DFT results

Within DFT-r2SCAN, Sr2MgCu3Ga4 (space group P-4m2) is found to have a mean atomic volume of 19.9 Å^3/atom.

Within r2SCAN+rVV10, C8H18Cd2Cl4N2O6 (space group P2_1/c) is found to have a mean atomic volume of 10.4 Å^3/atom.

Within DFT-r2SCAN, Li2HgZnF6 (space group R3) is found to have a mean atomic volume of 11.1 Å^3/atom.

CuGa2Al (space group P2_1/m) was studied in DFT-r2SCAN, where its mean atomic volume equals 15.7 Å^3/atom.

When Cs2Zn4V4O15 (C2/c) is measured, the volume is 17.19 Å³/atom (273 K, diffraction). Cs2Zn4V4O15 (space group C2/c) was studied in DFT-r2SCAN, where its mean atomic volume equals 17.3 Å^3/atom.

Within r2SCAN+U, Cs2TlPu3O12 (space group C2/m) is found to have a mean atomic volume of 18.1 Å^3/atom.

Within DFT-r2SCAN, Sc4AsTe2Se (space group P2/m) is found to have a mean atomic volume of 22.9 Å^3/atom.

K4Mg2SnGe (space group Amm2) was studied in DFT-r2SCAN, where its mean atomic volume equals 37.1 Å^3/atom.